DFT results

r2SCAN+D3(BJ) run on monoclinic KO3Cl, (010) surface plane, film thickness 11.2 Å finished: calculated smallest direct gap = 5.758 eV; vs experiment: bulk KO3Cl (P21/m): band gap = 8.0 eV (reflection and photoemission yield spectra)
DFT (PBE) run on TaNbN2 [P-6m2], (11-20) surface, 10.3 Å film (remark: doubtful: it includes the strain energy of another functional's geometry) finished: γ_surf = 2.45 J m-2
DFT-LDA run on trigonal Al3Ga3P5As [P3m1, trigonal], point defect v_Ga^{0} (site 3 of 3), pure-element reservoirs, 36-atom supercell (remark: doubtful: it includes the strain energy of another functional's geometry) finished: E_form = 4.47 eV
DFT (PBE) run on VReSi4, (100) film, about 8 Å thick ({001} on the underlying tetragonal axes), with Ge for the outermost Si finished: electronic density of states near the Fermi level (within about 0.2 eV) = 0.753 states/eV per atom
r2SCAN meta-GGA run on trigonal NbBaSbO6 [P312, trigonal] (remark: doubtful: the cell and its end members may not have kept one structure) finished: ΔH_mix relative to BaSb2O6 (P-31m) and BaNb2O6 (P-31m) = 38.76 meV per atom
r2SCAN meta-GGA run on monoclinic CrCoSi2 [P21, monoclinic], (001) surface plane, film thickness 9.0 Å (remark: doubtful: it includes the strain energy of another functional's geometry) finished: γ_surf = 1.91 J m-2
DFT-LDA run on rhombohedral InF3 [R-3c, rhombohedral], (11-20) surface plane, film thickness 5.4 Å (remark: doubtful: it includes the strain energy of another functional's geometry) finished: γ_surf = 0.88 J m-2
rev-vdW-DF2 run on Si3C [R3m], As substituting for Si (next to 3 C), 1 in 21 (remark: doubtful: it includes the strain energy of another functional's geometry) finished: substitution energy = 1.07 eV